| Formula | Symmetry | Case | Method | Remark | Result | lab value |
|---|---|---|---|---|---|---|
| LiH2OCl | Cmcm | - | PBE+D3 | - | conduction-band effective mass 0.47 m0 | - |
| cubic CuRh₂O₄ | - | - | PBE | doubtful: the average over energy may be far from the value at the Fermi level itself, and can even change the other way | electronic DOS in a window of about ±0.4 eV centered on the Fermi energy 0.602 states/eV per atom; electron spin polarization in an energy window around E_F -46.94 % | - |
| orthorhombic HfNb | Cmmm | - | PBE | - | formation energy 0.1 eV per atom | - |
| Pb2TiSnO6 | I4mm | - | mBJ | - | theoretical E_g (direct) 3.011 eV | - |
| sinoite (Si₂N₂O) | - | under uniaxial strain of -1.2% in the [100] direction | LDA | doubtful | directional harmonic mean hole mass ⟨1/m_h*⟩⁻¹ 2.646 m0 | - |
| orthorhombic FeCoNi | Imm2 | - | SevenNet-l3i5 (machine-learned potential) | without LO-TO splitting | ω_max(Γ) 252 cm^-1 | - |
| beta-NiAl | - | under uniaxial strain of +1% in the [111] direction | LDA | - | average volume per atom 11 Å³ per atom | unstrained NiAl (Pm-3m): volume = 11.96 Å³/atom (diffraction) |
| NaCl-type LaS | - | - | r2SCAN+D4 | - | average volume per atom 25 Å³ per atom | volume = 24.24 Å³/atom (diffraction) |
| orthorhombic PdCo₃ | Cmmm | - | PBEsol | - | total magnetic moment per atom 1.4 Bohr magnetons per atom | - |
| trigonal HfZrSnO₆ | P3m1 | - | GW (G0W0 from PBE) | - | theoretical bandgap 3.6 eV | - |
| orthorhombic VHfSi₂ | Pmmm | - | PBE | - | compression modulus 140 GPa | - |
| CSi3 | R3m | +2.4% biaxial strain in the (0001) plane, other dimensions held | PBEsol | - | theoretical bandgap 0.0 eV | - |